First-principles data

r2SCAN+rVV10 predicts that Mg$_2$SrSb$_2$ (space group P-3m1) has a bulk modulus of 43 GPa.
r2SCAN+rVV10 predicts that Ta3Pd2 (space group R-3m) has a spin polarisation of the current, negative for the minority spin of 0.00 %, a root-mean-square Fermi velocity of 4.90 10⁵ m/s, a lowest plasma frequency of any direction of 4.02 eV, a resistivity times mean free path of 7.8 10⁻¹⁶ Ω m², a resistivity times mean free path, along the best axis of 6.2 10⁻¹⁶ Ω m² and a resistivity times mean free path, along the worst axis of 15.6 10⁻¹⁶ Ω m².
HSE06 predicts that Al$_2$GeTe (space group I-42d) (elements: Ge and Te) has an energy of the cheapest swap of Ge and Te of 0.73 eV.
r2SCAN+rVV10 gives SnZn$_3$K$_2$P$_4$ (space group C222) a shear modulus of 18 GPa and a Young's modulus of 46 GPa.
Meep, on r2SCAN predicts that GaFeMn$_4$ (space group Amm2) (gap: HSE06, wavelength: 248, period: 100, width: 30, height: 150) has a wire-grid extinction ratio at 248 nm of 26.9 dB and a wire-grid transmittance at 248 nm of 47 %.
a fit to the RPA's screening (on r2SCAN's bands) predicts that monoclinic yttrium oxytungstate has an inverse range of the screening of 1.43 Å⁻¹.
r2SCAN gives AlGaSb$_2$ (space group P-4m2) (temperature: 300, grain: 20) a lattice thermal conductivity along c at 300 K by the Boltzmann equation in r2SCAN of 40.58 W/(m K).
r2SCAN predicts that SnGe7Te8 (space group R3m) has an electronic permittivity of 36.44.
PBE0 gives V$_2$MgO$_5$ (space group Cmcm) an energy of formation of -2.74 eV per atom.
r2SCAN gives the (10-13) surface of Li4MgAu (space group P6/mmm) a work function of 3.00 eV.
Boltzmann equation in the hybrid HSE06 gives enargite-type copper thiophosphate (temperature: 300) a mean lattice thermal conductivity at 300 K by the Boltzmann equation in HSE06 of 3.44 W/(m K), a mean width of the phonons, as a share of their frequency, at 300 K by the Boltzmann equation in HSE06 of 4.32 % and a share of the lattice thermal conductivity that is tunnelling between modes at 300 K by the Boltzmann equation in HSE06 of 4.83 %.
r2SCAN predicts that AlInPd$_2$ (space group P4/mmm) has a lowest plasma frequency of any direction of 6.74 eV, a highest plasma frequency of any direction of 7.73 eV, a plasma frequency along a of 7.73 eV, a plasma frequency along b of 7.73 eV, a plasma frequency along c of 6.74 eV and a root-mean-square Fermi velocity of 10.59 10⁵ m/s.
perturbation theory (r2SCAN) gives Ga$_2$SbP (space group I-42d) an electronic permittivity, as AMSET was given it of 12.3.
r2SCAN predicts that Sm2NiP2 (space group P63/mmc) has an energy of formation of -1.49 eV per atom.
r2SCAN+U predicts that a delafossite copper scandium oxide(01-12) slab (space group R-3m) has an ionization potential of 5.20 eV.
anisotropic Eliashberg theory in r2SCAN predicts that Ga$_3$Cu$_2$Er$_3$ (space group Cmcm) has a superconducting temperature by anisotropic Eliashberg theory in r2SCAN of 0.3 K.
r2SCAN predicts that an In$_2$NiY(170) slab (space group Cmcm) (nonmagnetic calculation) has a surface energy of 1.14 J/m².
r2SCAN gives Sn$_5$Cu$_3$Ba$_2$ (space group Ibam) a mean ε2 of the transitions between bands from 800 to 2500 nm of 29.7, a mean absorption of a small sphere in water from 700 to 1350 nm of 6.5 μm² per μm³ and a mean absorption of a small sphere in water from 400 to 700 nm of 16.4 μm² per μm³.
HSE06 predicts that InCu$_2$BS$_4$ (space group I-4) has a calculated band gap of 2.46 eV.
r2SCAN gives Sc3S (space group Cmcm) a density of 3.47 g/cm³, an energy above competing phases of 71 meV/atom, a cohesive energy of 4.75 eV/atom and a states at Fermi level of 0.71 per eV per atom.
r2SCAN+rVV10 gives Cd2Zn2Te3Se (space group C2) a lattice thermal conductivity along a at 300 K by the Boltzmann equation in r2SCAN of 4.47 W/(m K), a lattice thermal conductivity along b at 300 K by the Boltzmann equation in r2SCAN of 4.65 W/(m K), a lattice thermal conductivity along c at 300 K by the Boltzmann equation in r2SCAN of 4.74 W/(m K), a free path beyond which half of the heat is carried at 300 K by the Boltzmann equation in r2SCAN of 116.7 nm, a mean lattice thermal conductivity with one isotope of each element at 300 K by the Boltzmann equation in r2SCAN of 4.69 W/(m K) and a share of the heat-carrying phonons' scattering that is by four-phonon collisions at 300 K by the Boltzmann equation in r2SCAN of 18.4 %.
r2SCAN predicts that K2MnF6 (space group Fm-3m) has a volume of 14.9 Å³ per atom.
Measurements on AgAlS2 (I-42d) find a band gap of 3.13 eV (single crystal, room-temperature gap). r2SCAN predicts that chalcopyrite silver aluminum sulfide has a calculated band gap of 2.50 eV.
PBEsol, with the gap widened to HSE06's gives CdI2-type silicon disulfide an electronic permittivity with the gap widened to HSE06's of 6.5 and a static permittivity with the gap widened to HSE06's of 10.4.
HSE06 gives InScTe$_3$ (space group Cmc2$_1$) a calculated band gap of 1.16 eV.
r2SCAN predicts that FeSr$_2$N$_2$ (space group P-1) (remark: the magnetic order is undecided) has a largest atomic moment of 2.62 μB, a magnetisation of 0.05 T and a lead of parallel spins over the best other order of -194 meV per magnetic atom.
r2SCAN predicts that ScLa$_3$O$_6$ (space group R-3) has a density of 5.61 g/cm³, an energy above competing phases of 44 meV/atom and a cohesive energy of 7.00 eV/atom.
Boltzmann equation in the hybrid HSE06 predicts that Sc$_2$Ba$_2$O$_5$ (space group Ima2) (temperature: 300) has a mean lattice thermal conductivity at 300 K by the Boltzmann equation in HSE06 of 2.92 W/(m K), a lattice thermal conductivity in its worst direction at 300 K by the Boltzmann equation in HSE06 of 2.51 W/(m K), a ratio of the best direction's lattice thermal conductivity to the worst's at 300 K by the Boltzmann equation in HSE06 of 1.37, a mean width of the phonons, as a share of their frequency, at 300 K by the Boltzmann equation in HSE06 of 4.01 % and a share of the lattice thermal conductivity that is tunnelling between modes at 300 K by the Boltzmann equation in HSE06 of 16.52 %.
r2SCAN predicts that a MoCaN$_3$(40-1) slab (space group C2/m) has a surface energy of 0.97 J/m².
r2SCAN predicts that CuBTeSe (space group Cc) has a volume of 19.2 Å³ per atom.
r2SCAN predicts that TlZr$_3$S (space group Cmcm) has a mean ε2 of the transitions between bands from 800 to 2500 nm of 30.5, a mean absorption of a small sphere in water from 700 to 1350 nm of 5.2 μm² per μm³ and a mean absorption of a small sphere in water from 400 to 700 nm of 15.1 μm² per μm³.
r2SCAN+rVV10 gives Bi2SnSe4 (space group R3m) a bulk modulus of 33 GPa.